Simulation summary

[PBEsol] Pb4SSe3 [P4/mmm, no. 123]: mean atomic volume = 27.6 Å^3/atom
[r²SCAN] TiTaNbIr9 [P4mm, no. 99]: mean atomic volume = 14.7 Å^3/atom
[r2SCAN+rVV10] rock-salt NaF [Fm-3m], at 9 GPa: mean atomic volume = 10.6 Å^3/atom; vs experimental value: NaF (Fm-3m) at ambient pressure: volume 12.44 Å³/atom (303 K, diffraction)
[MACE-MPA-0 (machine-learned potential)] rock-salt LaS [Fm-3m]: mean atomic volume = 25.4 Å^3/atom; vs experimental value: volume 25.08 Å³/atom (diffraction)
[PBE] Sr2ZrTiO6 [Amm2]: mean atomic volume = 13.4 Å^3/atom
[PBEsol] Zr3Si3N8 [R3]: mean atomic volume = 11.6 Å^3/atom
[r²SCAN] PbCaTi2O6 [P4/mmm, no. 123], at 8 GPa: mean atomic volume = 11.4 Å^3/atom
[PW91] Ni3Cu3Sn2 [R-3m, no. 166]: mean atomic volume = 13.8 Å^3/atom
[PET-OMAD-S (machine-learned potential)] NiSi [Pmmn], +3.6% biaxial strain in the (001) plane: mean atomic volume = 11.9 Å^3/atom; vs experimental value: unstrained NiSi (Pnma): volume 12.09 Å³/atom (diffraction)
[PBEsol] cubic LiWO3 [Pm-3m, no. 221]: mean atomic volume = 11.6 Å^3/atom
[rev-vdW-DF2] Sc2AgAl [F-43m, no. 216]: mean atomic volume = 19.5 Å^3/atom
[r2SCAN+D3(BJ)] elemental sulfur [P3221, no. 154]: mean atomic volume = 24.8 Å^3/atom; vs experimental value: S (Fddd): volume 25.76 Å³/atom (298 K, diffraction)
[PW91] thortveitite-type cadmium pyrovanadate: mean atomic volume = 14.4 Å^3/atom; vs experimental value: Cd2V2O7 (P-1): volume 12.79 Å³/atom (296 K, diffraction)
[PBE] AuIn [R-3m, no. 166] (remark: doubtful: it relaxed to a cell whose proportions differ from the given one's by over 8%): mean atomic volume = 22.3 Å^3/atom
[PBEsol] zinc-blende beryllium selenide: mean atomic volume = 16.9 Å^3/atom
[PBE] Mn2AlSb [P21, no. 4], uniaxial strain ε = +1% along [001]: mean atomic volume = 15.3 Å^3/atom